Q: What does PBE give for ordered Ga$_{0.5}$Al$_{0.5}$N (P3m1)?
A: The unit-cell edge length a is 3.174 Å, the lattice parameter c is 5.146 Å, the theoretical density is 4.614 g/cm^3, the mean NN distance is 1.923 Å, the shortest Al–X distance (X in the first shell) is 1.910 Å and the maximum distance from Al to its first-shell neighbors is 1.922 Å.

Q: What does PBE give for orthorhombic LaInO3 (Pnma) (+1.5% uniaxial strain along [010])?
A: The unit-cell edge length a is 5.982 Å, the b is 8.471 Å, the lattice parameter c is 5.745 Å, the theoretical density is 6.883 g/cm^3, the mean NN distance is 2.234 Å and the shortest O–X distance (X in the first shell) is 2.182 Å.
Experiment gives LaInO3 (Pnma) a = 5.933, b = 8.22, c = 5.712 Å (powder XRD, on the paper's own axes).